HSEsol run on BaPbCu4O6 (No. 12) finished: cell volume per atom = 13.9 Å³ per atom
PET-OMat-S (machine-learned potential) run on Mn2FeSi (No. 216) (remark: not the ground state) finished: formation enthalpy = -0.38 eV per atom
MS1 run on CaMgAgAuZn (No. 20) finished: formation enthalpy = -0.45 eV per atom
DFT (r2SCAN) run on BaMgNa2V2O8 (No. 147) (remark: doubtful) finished: directionally averaged hole effective mass (harmonic mean) = 5.803 m0
DFT (LDA) run on PbGeTe4 (I422) finished: minimum optical phonon frequency ω_min at the Γ point (imaginary modes negative) = -90.85 cm^-1
DFT (LDA) run on ZrSnO4 (No. 65) (remark: doubtful: it includes the strain energy of another functional's geometry) finished: formation enthalpy = -2.85 eV per atom
MS-PBEl run on MgTiN2 (No. 166), 3 GPa finished: cell volume per atom = 9.8 Å³ per atom
r2SCAN+rVV10 run on CdSiN2 (R-3m), on the lattice of CdCN2 finished: computed VBM–CBM gap = 0.00 eV
DFT (r2SCAN) run on normal spinel magnesium aluminium oxide, -4.5% [111] uniaxial strain finished: cell volume per atom = 9.2 Å³ per atom [measured: unstrained MgAl2O4 (Fd-3m): volume = 9.42 Å³/atom (diffraction)]
DFT (LDA) run on W3Ir (No. 223) (remark: without LO-TO splitting) finished: highest-frequency Γ mode without LO–TO splitting = 261 cm^-1
r2SCAN+rVV10 run on HfMoSe3Te (No. 156) finished: minimum optical phonon frequency ω_min at the Γ point (imaginary modes negative) = 19.82 cm^-1
DFT-PBEsol run on Cs2SrFeO6 (No. 225) (remark: not the ground state; doubtful; without LO-TO splitting) finished: highest-frequency Γ mode without LO–TO splitting = 651 cm^-1
DFT-PBEsol run on CsCdP (No. 129) finished: CBM effective mass = 0.27 m0
DFT (r2SCAN) run on In4S4TeSe (No. 12) finished: minimum optical phonon frequency ω_min at the Γ point (imaginary modes negative) = -55.59 cm^-1
PET-OMat-S (machine-learned potential) run on CoPdNi4 (No. 65), (001) biaxial strain, ε = +2.25% finished: cell volume per atom = 11.8 Å³ per atom
mBEEF run on CsKBe2Br6 (No. 8), (100) biaxial strain, ε = -1.5% finished: cell volume per atom = 33.2 Å³ per atom